Simulation summary

HSE06 run on tetragonal LaVTeO6 (space group P-421m, no. 113) finished: theoretical band gap = 4.14 eV
r²SCAN run on tetragonal Zr2ZnH2 (space group I4/mmm, no. 139) finished: energy of formation = -0.48 eV per atom
r2SCAN+rVV10 run on HfBr4 (space group P2/c) finished: energy of formation = -1.57 eV per atom [experimental value: HfBr4 (Pa-3): formation enthalpy -767.3 kJ/mol (298.15 K)]
r2SCANh run on HfW2O8 (space group P2) finished: net moment = 0.00 μB per atom
r²SCAN run on trigonal Ca2ScInSe5 (space group P-3m1, no. 164) finished: volume = 27.3 Å³ per atom
r²SCAN run on hexagonal NaZr2Zn6 (space group P6/mmm, no. 191) finished: density = 5.97 g/cm³, energy above competing phases = 53 meV/atom, cohesive energy = 2.59 eV/atom, states at Fermi level = 0.65 per eV per atom
r²SCAN run on CsCoO2 (space group Cmcm) finished: volume = 22.1 Å³ per atom
r2SCAN+rVV10 run on hexagonal RbZn4As3 (space group P63/mmc, no. 194) finished: volume = 22.1 Å³ per atom [experimental value: RbZn4As3 (P4/mmm): volume 22.52 Å³/atom (200 K, diffraction)]
r²SCAN run on hexagonal HfRhGe (space group P-62m, no. 189) finished: volume = 16.3 Å³ per atom
r2SCAN+U run on monoclinic Ni9O8F2 (space group C2/m, no. 12) finished: energy of formation = -1.36 eV per atom
RPBE against the same mixture run on tetragonal TaPO2N2 (space group I41md, no. 109), compare: mixture finished: energy in RPBE above the mixture of its competing phases = 71 meV per atom
r2SCAN+rVV10 run on monoclinic Tl3Hg2ScO3 (space group P21/m, no. 11) finished: bulk modulus = 28 GPa
r²SCAN run on CoRhO4 (space group Fdd2) finished: density = 6.63 g/cm³, energy above competing phases = 15 meV/atom, cohesive energy = 4.61 eV/atom, states at Fermi level = 0.28 per eV per atom
r2SCAN+U run on triclinic CsNiO2 (space group P-1, no. 2) finished: energy of formation = -1.20 eV per atom
r²SCAN run on cubic NaMg2Pt (space group Fm-3m, no. 225) finished: volume = 18.0 Å³ per atom
r²SCAN run on AgF2 (space group Cmmm) finished: density = 5.29 g/cm³, energy above competing phases = 65 meV/atom, cohesive energy = 2.81 eV/atom [experimental value: AgF2 (orthorhombic, Pbca): density 5.942 g/cm³]